{"compound": "Nb1 O4 Sc1", "space_group": "P-4m2", "system": "fixed YNbO4 cell", "method": "GGA-PBE", "remark": "doubtful", "orientationally averaged effective hole mass (harmonic average) [m0]": 1.780}
{"compound": "ScGa2Al2N5", "space_group": "P-1", "method": "GGA-PBEsol", "electron band mass [m0]": 0.50}
{"compound": "Pd3 Ta1", "space_group": "Pm-3m", "method": "WC", "mean atomic volume [A^3/atom]": 15.2, "observed": "Pd3 Ta1 (I4/mmm): volume = 15.01 Å³/atom (diffraction)"}
{"compound": "HgNiAs2O7", "space_group": "C2/c", "method": "r²SCAN", "net magnetic moment μ [Bohr magnetons per atom]": 0.18}
{"compound": "Na2In2S3", "space_group": "C2/m", "system": "+1.6% biaxial strain in the (010) plane", "method": "GGA-PBE", "E_strain [meV/atom]": 2.116, "mean biaxial stress (tension positive) [GPa]": 0.914}
{"compound": "Mg2 O6 Si1 Sn1", "space_group": "R3", "method": "GGA-PBE", "electron band mass [m0]": 0.37}
{"compound": "Cr3Ge2", "space_group": "P-6m2", "method": "PET-OMat-S (machine-learned potential)", "stiffness matrix element C44 [GPa]": 57.48, "Poisson's ratio (Hill)": 0.145, "longitudinal sound speed in the polycrystalline material [km/s]": 4.749, "transverse elastic wave velocity in the polycrystal [km/s]": 3.061, "θD^el [K]": 413.5}
{"compound": "Ge1 I2", "system": "freestanding sheet", "method": "HSE06@PBE", "computed E_gap [eV]": 2.80}
{"compound": "zinc-blende BP", "method": "WC", "Poisson's ratio (Hill)": 0.136, "HV (empirical estimate) [GPa]": 24.69, "longitudinal sound speed in the polycrystalline material [km/s]": 11.38, "transverse elastic wave velocity in the polycrystal [km/s]": 7.386, "θD^el [K]": 1066, "observed": "Poisson's ratio = 0.19, Vickers hardness = 33 GPa (indentation), Debye temperature = 980 K (sphalerite, approximate, low-temperature form)"}
{"compound": "In1 Si1", "space_group": "I-4m2", "method": "GGA-PBEsol", "density of electronic states g(E) within roughly 0.2 eV on either side of the Fermi level [states/eV per atom]": 0.485, "⟨vF⟩ [10⁵ m/s]": 10.37}
{"compound": "As3 Ga8 N5", "space_group": "P3m1", "method": "GGA-PBE", "density of electronic states g(E) within roughly 0.4 eV on either side of the Fermi level [states/eV per atom]": 0.198}
{"compound": "Ag3 Cu3 Sn2", "space_group": "Amm2", "system": "+1% [010] uniaxial strain, lateral dimensions fixed", "method": "SevenNet-0 (machine-learned potential)", "E_strain [meV/atom]": 0.540, "uniaxial stress (+ tensile, − compressive) [GPa]": 1.001}